First-principles data

Within GFN1-xTB (tight binding), Ga2Al2P3As in Pm is found to have a volume of 22.0 Å3/atom.
MnHfSr2O6 in P4/mmm (Pmmm initial structure) was studied in GGA-PBEsol, where its volume equals 12.5 Å3/atom.
Within PW91, MoB2 in P63/mmc is found to have a volume of 9.2 Å3/atom. As measured, MoB2 (P6/mmm) has a volume of 8.27 Å³/atom (diffraction).
Os2ThB2 in Fddd (under biaxial strain of +0.5% in the (010) plane) was studied in r²SCAN, where its volume equals 15.3 Å3/atom.
AlCuAg2 in Pmm2 was studied in GGA-PBEsol, where its volume equals 14.9 Å3/atom.
Within GGA-PBEsol, TiMoS5 in Pmn21 (at 3 GPa) is found to have a volume of 20.0 Å3/atom.
Sn2GeSi in R3m was studied in r²SCAN, where its volume equals 28.1 Å3/atom.
Within GGA-PBE, MnNbP in Pnma is found to have a volume of 13.2 Å3/atom.
Ni2CoFe5B8 in Pm (-1% uniaxial deformation along [100]) was studied in MACE-MPA-0 (machine-learned potential), where its volume equals 7.8 Å3/atom.
Within GGA-PBEsol, Pb2CGe in Cm (under biaxial strain of -2% in the (100) plane) is found to have a volume of 23.2 Å3/atom.
Within r²SCAN, Ru5Mo in Cm is found to have a volume of 13.9 Å3/atom.
Sn2ZrTiO6 in Amm2 (-0.75% biaxial strain in the (001) plane) was studied in GGA-PBE, where its volume equals 14.1 Å3/atom.